LDA run on AgBiBr4 (space group P2/m, No. 10), at 1 gigapascals finished: calculated direct band gap = 1.194 eV
PBE run on TaVO5 (space group I4mm, No. 107) (remark: doubtful: the gap is so narrow that the bands may be crossed or inverted) finished: calculated direct band gap = 0.112 eV
PBE run on ZnCdTe2 (space group P3m1, No. 156) finished: calculated bandgap = 0.63 eV
r2SCAN run on RuCo2PtSi4 (space group R-3m, No. 166) finished: electronic DOS in a window of about ±0.2 eV centered on the Fermi energy = 0.451 states/eV per atom
PBE+U run on Gd4IrSn (space group F-43m) finished: cell volume per atom = 27.8 Å³/atom
vdW-DF run on Sr2ZrRuO6 (space group I4/m), on the lattice of Sr2HfZrO6 finished: electronic DOS in a window of about ±0.2 eV centered on the Fermi energy = 0.316 states/eV per atom, spin polarization near E_F = -99.26 %, highest spin moment of any atom = 1.365 μ_B
PBE run on SnSb7 (space group R3m, No. 160) finished: cell volume per atom = 31.6 Å³/atom
PET-OMAD-S (machine-learned potential) run on TaNbN2 (space group P-3m1, No. 164) finished: C44 = 201.3 GPa, Poisson's ratio (Voigt–Reuss–Hill average) = 0.254, polycrystalline longitudinal elastic wave velocity v_l = 6.733 km/s, transverse elastic wave velocity in the polycrystal = 3.869 km/s, Θ_D (elastic) = 585.3 K
MACE-MPA-0 (machine-learned potential) run on CoPtCu (space group P3m1, No. 156) finished: lowest optical-branch frequency at the BZ center (negative for an imaginary mode) = 82.44 cm^-1
PBE0 run on BaCd2P2 (space group P-3m1, No. 164) finished: calculated bandgap = 1.91 eV; vs experimental value: band gap = 1.46 eV (powder, photoluminescence)
PBEsol run on BN (space group F-43m) finished: harmonic average of the effective mass of holes over crystal directions = 0.518 m_0
PBE run on LaYLu2O6 (space group Pm, No. 6) finished: crystal density = 7.879 g/cm^3, avg. NN distance r_NN = 2.253 Å, lattice constant a = 5.926 Å, cell parameter along the b axis = 3.663 Å, cell length c = 6.543 Å, ∠(a, c) of the conventional cell = 91.05 degrees
r2SCAN run on cubic germanium telluride (space group Fm-3m, No. 225) finished: Hill shear modulus = 45.88 GPa, Young's modulus (Voigt–Reuss–Hill average) = 106.9 GPa, C11 = 162.2 GPa, C12 = -1.40 GPa, C44 = 30.52 GPa; vs experimental value: GeTe (R3m): shear modulus = 23.4 GPa (ultrasonic pulse-echo time of flight), Young's modulus = 50.9 GPa (resonant ultrasound spectroscopy at room temperature)
PBE run on beta-NaFeO2-type zinc germanium nitride, -1.5% biaxial (100) strain at constant perpendicular cell length finished: E(ε) − E(0) = 7.566 meV per atom, average in-plane stress (tensile positive) = -6.487 GPa
PBEsol run on TiNbMo2N4 (space group Cm, No. 8), at 4.5 gigapascals finished: longest N–X distance (X = first-shell neighbor) = 2.261 Å, change in cell volume = -1.367 %
PBEsol run on TiSiC2 (space group P3m1, No. 156), P3m1-type order, 38% pairs of dissimilar atoms finished: cell volume per atom = 11.6 Å³/atom
PBE run on TmCrSi3 (space group P63/mmc, No. 194) finished: lattice constant a = 5.823 Å, cell length c = 5.515 Å
PBE run on Fe5Co2 (space group Fmmm, No. 69), +2.4% biaxial (001) strain at constant perpendicular cell length finished: net magnetic moment μ = 2.33 μ_B/atom
PBEsol run on double perovskite Ba2ZnMoO6, -0.75% (001) biaxial strain finished: E(ε) − E(0) = 0.946 meV per atom, average in-plane stress (tensile positive) = -1.425 GPa
LDA run on gamma-InSe (space group R3m), -3% uniaxial strain along [0001], other dimensions held (remark: doubtful: the gap is so narrow that the bands may be crossed or inverted) finished: calculated bandgap = 0.14 eV; vs experimental value: unstrained InSe (R3m): band gap = 1.35 eV (at an unstated temperature, from exciton peaks in transmission)
PBEsol run on Fe2AsSb (space group Amm2, No. 38) finished: net magnetic moment μ = 0.51 μ_B/atom
PBE run on Sn2SiGe3 (space group P3m1, No. 156) finished: cell volume per atom = 27.8 Å³/atom
PBE+U run on Cs2RbCrO3 (space group P21/c) finished: enthalpy of formation = -1.67 eV atom⁻¹
PET-OMat-S (machine-learned potential) run on RhCu3 (space group Cmmm, No. 65) finished: K_0 = 168 GPa
r2SCAN run on CsLaV2O7 (space group P4/mmm, No. 123) finished: calculated gap between occupied and unoccupied bands at the sampled k-points (may overestimate the band gap, reported as 0 below 0.1 eV) = 0.49 eV
PBE run on Ge5Si3 (space group Cm, No. 8) finished: cell volume per atom = 22.5 Å³/atom
PBEsol run on CsCl-type HgMn, under uniaxial strain of -0.5% in the [001] direction finished: crystal density = 12.55 g/cm^3, avg. NN distance r_NN = 2.800 Å, shortest bond length from Mn to its first coordination sphere = 2.800 Å, longest Mn–X distance (X = first-shell neighbor) = 2.800 Å, average strain perpendicular to the loading direction = 0.256 %
PBEsol run on AuAg3Sn4 (space group P2/m, No. 10) finished: cell volume per atom = 22.4 Å³/atom
PET-OMat-S (machine-learned potential) run on NiAgAl2 (space group R3m, No. 160) finished: cell volume per atom = 15.0 Å³/atom
PBE run on CuAu-type NiPt finished: net magnetic moment μ = 0.53 μ_B/atom; vs experimental value: NiPt (disordered, Fm-3m): saturation moment per atom = 0.25 μB (disordered, vibrating sample magnetometer)
PBEsol run on LiHS (space group Pmc21), -3% uniaxial strain along [010] (remark: without LO-TO splitting) finished: highest phonon wavenumber at q = 0 (without LO–TO splitting) = 2571 cm^-1
PBEsol run on Li4CuF5 (space group I4/mmm) (remark: without LO-TO splitting) finished: highest phonon wavenumber at q = 0 (without LO–TO splitting) = 566 cm^-1